First-principles data

r²SCAN with spin-orbit coupling predicts that tetragonal La2CsI5 (I4/mcm) has a bandgap computed using r2SCAN with SOC of 0.40 eV.
r²SCAN with spin-orbit coupling gives tetragonal CdTl2GeTe4 (I-42m) a bandgap computed using r2SCAN with SOC of 0.41 eV.
r²SCAN with spin-orbit coupling predicts that monoclinic HfLu2CaO6 (P2_1) has a bandgap computed using r2SCAN with SOC of 5.22 eV.
r²SCAN with spin-orbit coupling predicts that half-Heusler ScPdSb (F-43m) has a bandgap computed using r2SCAN with SOC of 0.28 eV. Experimentally, it has a band gap of 0.23 eV.
r²SCAN with spin-orbit coupling predicts that Li3AlP2 (Ibam) has a bandgap computed using r2SCAN with SOC of 2.11 eV. Experimentally, Li3AlP2 (Cmce) has a band gap of 2.45 eV (powder, UV-Vis reflectance).
r²SCAN with spin-orbit coupling predicts that orthorhombic Al2BiLaO6 (Pmc2_1) has a bandgap computed using r2SCAN with SOC of 3.55 eV.
r²SCAN with spin-orbit coupling predicts that Cs3Bi2Cl9 (P-3m1) has a bandgap computed using r2SCAN with SOC of 2.32 eV. In the lab, Cs3Bi2Cl9 (Pnma) shows an optical gap of 3.28 eV (spectroscopic ellipsometry).
r²SCAN with spin-orbit coupling gives monoclinic BiB3O6 (C2) a bandgap computed using r2SCAN with SOC of 3.93 eV. When it is measured, the band gap is 4.55 eV (single crystal).
r²SCAN with spin-orbit coupling predicts that cubic KCs2Sb (F-43m) has a bandgap computed using r2SCAN with SOC of 1.41 eV.
r²SCAN with spin-orbit coupling predicts that LiTlO (P3m1) has a bandgap computed using r2SCAN with SOC of 1.37 eV.
r²SCAN with spin-orbit coupling predicts that monoclinic BiB2O3F3 (Cm) has a bandgap computed using r2SCAN with SOC of 3.94 eV.
r²SCAN with spin-orbit coupling predicts that tetragonal BiCaCs (P4/nmm) has a bandgap computed using r2SCAN with SOC of 1.27 eV.
r²SCAN with spin-orbit coupling predicts that triclinic Rb3AsTe3 (P-1) has a bandgap computed using r2SCAN with SOC of 1.56 eV.
r²SCAN with spin-orbit coupling gives orthorhombic PtRb2As2 (Cmcm) a bandgap computed using r2SCAN with SOC of 0.70 eV.
r²SCAN with spin-orbit coupling predicts that Cs3Ca2MgBi3 (Cmme) has a bandgap computed using r2SCAN with SOC of 1.02 eV.
r²SCAN with spin-orbit coupling gives cubic RhCuRb2Cl6 (Fm-3m) a bandgap computed using r2SCAN with SOC of 0.65 eV.